Calculated properties

1. Y<sub>4</sub>Fe<sub>3</sub>C<sub>3</sub> in No. 223: r2SCAN cell volume per atom 19 Å^3/atom
2. CsPb<sub>2</sub>F<sub>6</sub> in No. 225: r2SCAN net magnetization 0.0 μB per atom
3. lithium tellurite in No. 9: r²SCANh cell volume per atom 12 Å^3/atom [lab value: Li2TeO3 (C2/m): volume = 27.53 Å³/atom (diffraction)]
4. Sc<sub>3</sub>IrC in No. 221: PBE cell volume per atom 17 Å^3/atom
5. NaAu<sub>2</sub>P<sub>3</sub> in No. 15: r²SCAN+rVV10 net magnetization 0.0 μB per atom
6. MgPb<sub>5</sub> in No. 12: r2SCAN cell volume per atom 30 Å^3/atom
7. KTaF6 in F-43m: HSE06 calculated smallest direct gap 8.65 eV
8. Ca2La2O5 in Cmcm: r2SCAN net magnetization 0.0 μB per atom